DFT results

trigonal CuLuMgP2 (space group P3m1)
functional: HSEsol
calculated E_g^dir: 1.996 eV

orthorhombic CuO2Rb (space group Cmcm), with the lattice vectors of CsCuO2
functional: DD-r2SCANH
calculated E_g^dir: 4.940 eV

monoclinic C6N4 (space group P2_1/c)
functional: HSEsol
calculated E_g^dir: 3.065 eV

B-O5Ta2, under 6 GPa
functional: SOGGA
calculated E_g^dir: 3.489 eV
expt.: O5Ta2 (Amm2) at ambient pressure: band gap = 4.0 eV (powder, diffuse reflectance)

tetragonal AgGa2LiS4 (space group I-42m)
functional: AM05
calculated E_g^dir: 1.521 eV

GaAl3P2As2 (space group Pmm2), at 1.5 GPa
functional: HSE06
calculated E_g^dir: 2.091 eV

AlNbO4 (space group Pnc2)
functional: evGW@r2SCAN
calculated E_g^dir: 6.082 eV

trigonal AgAlS2 (space group P3m1), -0.5% biaxial strain parallel to (10-10)
functional: B1WC
calculated E_g^dir: 2.950 eV
expt.: AgAlS2 (I-42d): band gap = 3.19 eV (the energy of the direct band-edge exciton, at 300 K, by thermoreflectance spectroscopy, on a single crystal)

YSH (space group P63/mmc), +1% biaxial strain in the (11-20) plane
functional: HSE06
calculated E_g^dir: 2.911 eV
strain energy per atom: 1.969 meV/atom
average in-plane normal stress (+ tensile, − compressive): 2.060 GPa

cubic Cs2NaAlF6 (space group Fm-3m), +1% biaxial strain in the (001) plane
functional: WC
calculated E_g^dir: 6.769 eV

hexagonal-diamond Ge, -1% axial strain in the [1-100] direction
functional: rSCAN
remark: doubtful: the gap is so narrow that the bands may be crossed or inverted
calculated E_g^dir: 0.065 eV

1T-S2Sn, +2.25% [1-100]/[0001] shear strain
functional: LDA
calculated E_g^dir: 1.600 eV
expt.: unstrained S2Sn (CdI2 type, P-3m1): smallest direct gap = 2.88 eV (single crystal, forbidden direct transitions, optical absorption)

monoclinic Br5Ca2CdI (space group Cm), +2.4% axial strain along [010] at fixed cross-section
functional: HSE06+D3(BJ)
calculated E_g^dir: 3.985 eV
strain energy per atom: 2.533 meV/atom
tension-positive uniaxial stress: 1.049 GPa

rhombohedral Al5InN6 (space group R3)
functional: HSE06
calculated E_g^dir: 4.297 eV

Tl2SnPbTe3 (space group Cm)
functional: LC-ωPBE+SOC
remark: doubtful: it relaxed to a cell whose proportions differ from the given one's by over 8%
calculated E_g^dir: 4.375 eV

monoclinic BiO2 (space group C2/c), +2% axial strain in the [001] direction
functional: LDA
calculated E_g^dir: 1.214 eV
expt.: unstrained BiO2 (C2/c): optical gap = 2.0 eV (at an unstated temperature)